How well do first-principles methods describe Ba2InSbTe5 (Pnma)?

Volume
- experiment: 35.34 Å³/atom (153 K, diffraction)
- calculated, r²SCAN+rVV10: 36.16 Å³/atom
- calculated, r2SCAN: 37.12 Å³/atom
- calculated, r²SCANh: 36.96 Å³/atom